formula & symmetry & case & observed & functional & remark & result \\
\hline
ordered Ge0.2Si0.8 & Cm, no. 8 & - & - & PBE & - & ρ 2.925 g/cm3; mean NN distance 2.376 Å; unit-cell parameter a 12.94 Å; b 3.903 Å; lattice constant c 9.557 Å; angle β between the conventional lattice vectors a and c 119.5 deg \\
HfGeO4 & Cmmm & -3% biaxial strain in the (001) plane & - & PBE & - & strain energy 23.59 meV/atom; mean in-plane stress σ∥ (positive = tensile) -11.48 GPa \\
GeSi5 & P3m1, no. 156 & - & - & PBE & - & Debye temperature ΘD from the average sound velocity 552.3 K \\
ordered Sn0.5Si0.5C & P-4m2, no. 115 & keeping the GeSiC2 lattice & - & LDA & - & frequency of the lowest Γ-point optical mode (negative values denote imaginary frequencies) 235.7 cm^-1 \\
tetragonal SiS2 & I-42d & - & volume = 21.34 Å³/atom (diffraction) & optB88-vdW & - & mean atomic volume 22 A^3/atom \\
Mo2Ru2CN3 & P3m1, no. 156 & 8 GPa & - & LDA & - & density of electronic states g(E) within roughly 0.2 eV on either side of the Fermi level 0.822 states/eV per atom \\
Al2AsSb & P3m1 & -1% biaxial strain in the (0001) plane & - & PBEsol & without LO-TO splitting & highest optical phonon frequency at Γ 359 cm^-1 \\
SrSnTi2S6 & P4/mmm, no. 123 & - & - & MACE-MPA-0 (machine-learned potential) & - & formation energy per atom -1.1 eV atom⁻¹ \\
Hf3TiS8 & P-4m2 & - & - & PBE & - & unit-cell parameter a 4.340 Å; lattice constant c 12.70 Å; ρ 5.830 g/cm3; mean NN distance 2.503 Å \\
PbSi9 & I-4, no. 82 & +1.8% [110]/[001] shear strain & - & r²SCAN & - & calculated minimum direct band gap 1.280 eV \\
CuAu-ordered In0.5Ga0.5Sb & P-4m2, no. 115 & - & - & PBEsol & - & incompressibility 47 GPa \\
AgInI2 & I4/mcm, no. 140 & ε_biax = +2% in the (110) plane, all other strains zero & - & r²SCAN & - & strain energy 3.752 meV/atom; mean in-plane stress σ∥ (positive = tensile) 0.861 GPa \\
KLaSn2O6 & P4/mmm, no. 123 & 7.5 GPa & - & HSE06@PBE & - & calculated energy gap 3.3 eV \\
MnFeNi6 & P4/mmm & - & - & PET-OMat-S (machine-learned potential) & - & mean atomic volume 11 A^3/atom \\
Zr3AlN & Cmcm, no. 63 & under biaxial strain of -0.5% in the (001) plane & - & PBE & - & mean atomic volume 17 A^3/atom \\
Sb2Ge3O9 & - & sheet, +1% uniaxial strain in its plane, at right angles to a shortest lattice vector & - & r²SCAN & - & E_vac − E_VBM 6.7 eV \\
VTiCN & P4/mmm, no. 123 & uniaxially strained by +2% along [001], zero transverse strain & - & PW91 & - & calculated energy gap 0.0 eV \\
Mn3Ni3Ge2 & Amm2, no. 38 & - & - & vdW-DF-cx & doubtful: it includes the strain energy of another functional's geometry & formation energy per atom -0.1 eV atom⁻¹ \\
CaCO3 & Pnma & - & - & PBE & - & electron effective mass m* 1.40 m0 \\
Ti3PtSi4 & Pm, no. 6 & +2% axial strain in the [001] direction & - & PBEsol & - & mean atomic volume 15 A^3/atom \\
VNbN2 & P-6m2 & +2% biaxial strain in the (11-20) plane & - & PBE & - & DOS(EF) 0.296 states/eV per atom; average vF 2.973 10⁵ m/s; strain energy 15.14 meV/atom; mean in-plane stress σ∥ (positive = tensile) 12.31 GPa \\
Mo & Im-3m & - & density = 10.24 g/cm³ (bcc, 293 K), a = 3.14 Å (bcc, 298 K) & PBEsol & - & ρ 10.36 g/cm3; mean NN distance 2.713 Å; unit-cell parameter a 3.133 Å; average of the 8 shortest interatomic distances from the Mo site 2.713 Å \\
B1 gallium nitride & - & - & GaN (wurtzite, P63mc): band gap = 3.5 eV & rSCAN & - & calculated energy gap 1.1 eV \\
PbMgS2 & R3m & at 2 GPa & - & LDA & - & (V − V0)/V0 -4.122 % \\